Computed values

* trigonal As2 Co1 Ni1 (space group P-3m1): DFT (PBE) cell parameter a 3.608 Å, lattice parameter c 5.015 Å, crystallographic density D_x 7.856 g/cm³, mean nearest-neighbour distance 2.419 Å, minimum atomic pair distance r_min 2.406 Å
* orthorhombic La1 O1 S1 (space group Cmce): DFT (PBE) cell parameter a 13.32 Å, unit-cell edge length b 5.950 Å, lattice parameter c 5.945 Å, crystallographic density D_x 5.270 g/cm³, mean nearest-neighbour distance 2.299 Å, avg. NN distance (S) 2.111 Å [experiment: a = 13.215, b = 5.943, c = 5.938 Å (diffraction, on the paper's own axes)]
* Ti3Sn2Sb2 (space group C2/m): DFT (PBEsol) cell parameter a 13.56 Å, unit-cell edge length b 4.212 Å, lattice parameter c 5.551 Å, crystallographic density D_x 6.775 g/cm³, mean nearest-neighbour distance 2.780 Å, conventional unit cell angle β 105.0 deg
* rhombohedral Ca2 I1 N1 (space group R-3m): DFT (PBEsol) cell parameter a 3.757 Å, lattice parameter c 21.61 Å, crystallographic density D_x 4.169 g/cm³, mean nearest-neighbour distance 2.666 Å, minimum atomic pair distance r_min 2.474 Å [experiment: a = 3.809, c = 21.795 Å]
* orthorhombic C1 N1 Ta1 W1 (space group Pmm2), Bi incorporated on the Ta sublattice (Bi_Ta), 25% Bi: DFT (r2SCAN) cell parameter a 2.902 Å, unit-cell edge length b 2.988 Å, lattice parameter c 5.166 Å, ⟨d⟩ from the doped site to its 6 NNs 2.409 Å, relative change in volume per atom 5.020 %
* beta-GaS (space group P63/mmc): r2SCAN+D3(BJ) cell parameter a 3.575 Å, lattice parameter c 15.53 Å [experiment: a = 3.585 Å (GaS type)]
* orthorhombic B1 Ga2 In1 P4 (space group Pmm2), Zn incorporated on the Ga sublattice (Zn_Ga) (site 2 of 2), 12.5% Zn: DFT (r2SCAN) cell parameter a 3.694 Å, unit-cell edge length b 3.714 Å, lattice parameter c 11.09 Å, ⟨d⟩ from the doped site to its 4 NNs 2.313 Å, relative change in volume per atom -0.451 %
* orthorhombic Ba3 O9 Sn1 Ti2 (space group Cmm2): DFT (PBEsol) cell parameter a 5.662 Å, unit-cell edge length b 16.99 Å, lattice parameter c 4.099 Å